Calculated properties

half-Heusler TiNiSn by Boltzmann equation in r2SCAN → ratio of coherence conductivity κc to total lattice thermal conductivity κL at 300 K (BTE with the r2SCAN functional) 0.48 %, ratio of κL in the most conductive direction to that in the least conductive at 300 K (Boltzmann transport, r²SCAN) 1.00, 300 K lattice thermal conductivity (LTC) in the lowest-κ direction from r2SCAN Boltzmann transport calculations 17.69 W m⁻¹ K⁻¹, average relative linewidth ⟨Γ/ω⟩ at 300 K from the r2SCAN phonon Boltzmann equation 0.57 %, mean κ_lat at T = 300 K obtained by solving the phonon Boltzmann equation with r2SCAN force constants 17.69 W m⁻¹ K⁻¹, direction-averaged κL (r2SCAN, 300 K, 20 nm grains) 4.28 W m⁻¹ K⁻¹; vs experiment: thermal conductivity = 6.9 W/(m K) (half-Heusler, 298 K, cast, lattice part, electronic part subtracted by Wiedemann-Franz)
10H-SiC (P3m1) by strained cells' stresses (r2SCAN) → input longitudinal modulus for the AMSET calculation 499 GPa
Cs2Ba(TeO3)2 (R-3m) by DFT-r2SCAN → theoretical density 4.83 g/cm³, ΔE vs. competing phases 31 meV/atom, cohesion energy 4.07 eV/atom
Ag2BeGeSe4 (I-4) by r2SCANh → calculated band-gap energy 1.77 eV
MoTe4Br (P-1) by r2SCAN+rVV10 → V/N 30.5 Å^3/atom
RuPSe (P21/c) by DFT-r2SCAN → V/N 16.4 Å^3/atom
Sb4Se3S3 (P21/m) by r2SCAN+rVV10 → theoretical density 5.16 g/cm³, ΔE vs. competing phases 1 meV/atom, cohesion energy 3.15 eV/atom
Na2UO4 (Pbam) by DFT-r2SCAN → V/N 13.8 Å^3/atom; vs experiment: Na2UO4 (Pccn): volume = 14.49 Å³/atom (diffraction)